compound, space group, system, method, remark, result, measured
Nb₃W₄Mo, No. 123, -3% uniaxial strain along [110], DFT (PBEsol), -, "density of states within about 0.2 eV of the Fermi level 0.474 states/eV per atom; energy relative to the unstrained cell 12.68 meV/atom; uniaxial stress, positive in tension -8.176 GPa", -
CBrAs, No. 160, -1% biaxial strain in the (0001) plane, r²SCAN+D3(BJ), -, volume 29.2 Å³/atom, -
L10 RhMn, P4/mmm, -, MVS, -, net magnetic moment 0.00 μB/atom, -
Zr₂TaNi₄Si₄, No. 44, -, MACE-MPA-0 (machine-learned potential), -, bulk modulus 177 GPa, -
ordered Cu₂Zn₀.₅Hg₀.₅SnSe₃Te, No. 8, -, WC, doubtful: it includes the strain energy of another functional's geometry, formation energy -0.18 eV/atom, -
Y3TaO7, Cmcm, -1% biaxial strain in the (010) plane, GLLB-SC, -, calculated smallest direct gap 5.904 eV, -
MgInN, No. 129, -, r²SCAN+rVV10, -, formation energy -0.39 eV/atom, -
B₄BiAsSb₂, No. 38, -0.8% biaxial strain in the (001) plane, r2SCAN meta-GGA, -, "median energy of the optical transitions 4.857 eV; energy relative to the unstrained cell 1.650 meV/atom; mean in-plane stress, positive in tension -1.827 GPa", -
1T-titanium(IV) selenide, No. 164, +0.75% uniaxial strain along [1-100], DFT-LDA, -, density of states within about 0.2 eV of the Fermi level 0.341 states/eV per atom; mean Fermi velocity 3.558 10⁵ m/s, -
NaHf₂N₃, No. 164, -, BEEF-vdW, -, bulk modulus 140 GPa, -
Zn₃Cd₃SSe₅, No. 156, -, DFT (PBEsol), -, mean electron effective mass 0.08 m_e, -
AgGaS₂ (AGS), No. 156, -1.5% uniaxial strain along [11-20], GW (G₀W₀@HSE06), -, calculated smallest direct gap 1.901 eV, "unstrained AgGaS2 (I-42d): band gap = 2.7 eV (77 K, photoluminescence excitation)"
Ba2ScTaO6, P4/mmm, -, DFT (PBEsol), -, calculated band gap 1.01 eV, "Ba2ScTaO6 (Fm-3m): band gap = 4.66 eV (powder, diffuse reflectance)"
ordered Zr₀.₈Ti₀.₂Zn, No. 123, -, SevenNet-0 (machine-learned potential), -, formation energy -0.24 eV/atom, -
MgW₅Se₈, No. 216, -, HSE06 hybrid DFT, doubtful: it includes the strain energy of another functional's geometry, formation energy -0.05 eV/atom, -
Ti₇W₆, No. 166, -, r2SCAN meta-GGA, -, formation energy 0.07 eV/atom, -